Simulation summary

SnCdAg2S4 (Pm), uniaxial [100] strain of +4.5% by GAM (remark: doubtful: the gap is so narrow that the bands may be crossed or inverted) → calculated smallest direct gap 0.137 eV
ordered Al0.5In0.5GaNAs (Pm) by MVS → calculated smallest direct gap 0.847 eV
HfPbK2Te4 (P2/m), pressure: 0.5 GPa by HSE06 → calculated smallest direct gap 0.974 eV
SrAlSnH (P3m1) by mTASK → calculated smallest direct gap 2.014 eV
ordered HfSi0.5Ge0.5O4 (I-4m2) by HISS → calculated smallest direct gap 8.167 eV
Bi2Ca3Ba3SbH3 (R32), pressure: 8 GPa by PBEsol → calculated smallest direct gap 0.184 eV
3C-carborundum (F-43m), (111) biaxial strain, ε = -0.5% by GLLB-SC → calculated smallest direct gap 5.575 eV; vs experimental value: unstrained SiC (cubic, F-43m): smallest direct gap = 6.0 eV (300 K)
In7NP6 (I-4m2) by HSE06 → calculated smallest direct gap 0.909 eV
AlGa4InSb6 (P3m1) by HSE06 → calculated smallest direct gap 0.490 eV, hole mass (harmonic mean over directions) 0.112 m_e
ZnMg2O3 (P-6m2), (0001) biaxial strain, ε = +1% by evGW@r2SCAN → calculated smallest direct gap 5.470 eV
ZnTe (F-43m), -1.5% biaxial strain in the (001) plane by HSE06 → calculated smallest direct gap 2.277 eV; vs experimental value: unstrained ZnTe (zinc blende, F-43m): band gap = 2.25 eV
RuIn3 (P42/mnm), -1% biaxial strain in the (110) plane by HSE03 → calculated smallest direct gap 0.877 eV
ScLiSSe (R3m) by DD-r2SCANH → calculated smallest direct gap 3.499 eV
KMgCuS2 (P2/c), at 1.5 GPa by HSE06 → calculated smallest direct gap 3.611 eV
Na3TeF (Pm-3m), at 4 GPa by HSE06 → calculated smallest direct gap 4.029 eV
MgBaO2 (P4/nmm), pressure: 4 GPa by HSE06 → calculated smallest direct gap 4.410 eV
ordered Mg0.75Zn0.25Se0.25Te0.75 (Cm), (100) biaxial strain, ε = +0.75% by DSH → calculated smallest direct gap 3.094 eV
Ag2CdGeSe3Te (Cm), +1.6% biaxial strain in the (010) plane by HSEsol → calculated smallest direct gap 0.575 eV, energy relative to the unstrained cell 3.547 meV/atom, mean in-plane stress, positive in tension 1.320 GPa
Cu2MgSiOTe3 (Cm) by HSE06 → calculated smallest direct gap 1.022 eV
AlIn6As7 (I-4m2) by HSE06 → calculated smallest direct gap 0.642 eV
ordered GaP0.2As0.6Sb0.2 (R3m) by r2SCAN (remark: doubtful: the gap is so narrow that the bands may be crossed or inverted) → calculated smallest direct gap 0.106 eV
ordered Cd0.2Mg0.8S0.2Se0.8 (I-4m2) by HSE06 → calculated smallest direct gap 3.022 eV
Zn6S5Se (P31m) by rev-vdW-DF2 → calculated smallest direct gap 1.745 eV
BiHgBaNa (F-43m) by HSEsol → calculated smallest direct gap 1.043 eV
ordered In0.5Ga0.5Y2N3 (Cm) by HSEsol+SOC → calculated smallest direct gap 1.999 eV
Sn4PbSeTe4 (I4mm) by HISS → calculated smallest direct gap 0.478 eV
2H-CuScO2 (P63/mmc) by mBEEF → calculated smallest direct gap 2.711 eV; vs experimental value: CuScO2 (3-layer polytype, R-3m): optical gap = 3.88 eV (powder, UV-vis absorption spectra)
ScB3N4 (Pm) by r2SCAN → calculated smallest direct gap 1.262 eV
Mg3BN3 (P63/mmc), at 12 GPa by GLLB-SC → calculated smallest direct gap 3.590 eV
Ga2MgSiN4 (I-42m), +3% biaxial strain in (001), no Poisson relaxation by GW (G0W0 from r2SCAN) → calculated smallest direct gap 4.080 eV
ordered Cs0.5Rb0.5InI3 (Cm), in the CsRbIn2Br6 lattice by DSH → calculated smallest direct gap 3.557 eV
BSeCl (Amm2), ε = +2% along [010], all other strain components zero by r2SCAN+rVV10 → calculated smallest direct gap 2.282 eV